Simulation summary

With vdW-DF-cx, we obtain for tetragonal Ruddlesden-Popper Sr3Hf2O7 [I4/mmm] a calculated energy gap of 3.71 eV.
With GW (G₀W₀@LDA), we obtain for WMoS4 [P-6m2] a calculated energy gap of 1.16 eV. As measured, WMoS4 (alloy, P63/mmc) has a band gap of 1.4 eV (photoluminescence at ambient conditions).
Calculations on Ge1 O4 Sn3 [Cm] with HSE06@PBE yield a calculated energy gap of 0.97 eV.
With GGA-PBEsol, we obtain for β-cristobalite silicon(IV) oxide [Fd-3m] (at a pressure of 1.5 GPa) a calculated energy gap of 5.51 eV. Experiment gives SiO2 (amorphous, fused silica) at ambient pressure a band gap of 8.9 eV.
With SCAN, we obtain for L12 PtNi3 [Pm-3m] (on the lattice of MnNi3) a calculated energy gap of 0.00 eV.
With LDA, we obtain for HgCdS2 (mercury cadmium sulfide) [P63mc] (+1.5% shear, axes [0001] and [11-20]) (remark: doubtful: the gap is so narrow that the bands may be crossed or inverted) a calculated energy gap of 0.03 eV.
Calculations on carbon dioxide [P3121] with GGA-PBEsol yield a calculated energy gap of 6.04 eV.
Calculations on Al4 As2 P1 Sb1 [Amm2] (lattice fixed to that of Ga4PAs2Sb) with HSE yield a calculated energy gap of 1.39 eV.
With GGA-PBEsol, we obtain for face-centered cubic gold (+1.6% equibiaxial strain in (001), other strain components zero) a calculated energy gap of 0.00 eV. In experiments on unstrained Au (Fm-3m), the band gap is 0 eV (a metal, no gap).
With GGA-PBEsol, we obtain for MgZnO2 [R-3m] (-2.4% uniaxial strain along [1-100]) a calculated energy gap of 2.52 eV. Experimentally, Mg0.5Zn0.5O (alloy) has a band gap of 4.5 eV (film).
Calculations on Ge2SSe [Pmn21] with HSE06@PBE yield a calculated energy gap of 1.34 eV. In the lab, Ge2SSe (alloy, Pnma) shows a band gap of 1.28 eV (optical absorption).
With HSE06@PBE, we obtain for hexagonal Li3Sb [P63/mmc] a calculated energy gap of 0.99 eV. As measured, Li3Sb (P63/mmc) has a band gap of 1.0 eV (hexagonal, n-type photocathode).
With PBE+D3(BJ), we obtain for Bi-2212 (Bi2Sr2CaCu2O8) [I4/mmm] (at a pressure of 3 GPa) a calculated energy gap of 0.00 eV.
With HSE06@PBE, we obtain for HfWO5 (hafnium tungsten oxide) [I4mm] (at a pressure of 12 GPa) a calculated energy gap of 3.60 eV.
Calculations on BaSrZr2O6 (barium strontium zirconium oxide) [P4/mmm] (at a pressure of 8 GPa) with WC yield a calculated energy gap of 3.24 eV.
Calculations on CdZn2Se3 (cadmium zinc selenide) [P63mc] (lattice fixed to that of CdZn2S3) with GGA-PBE yield a calculated energy gap of 1.09 eV.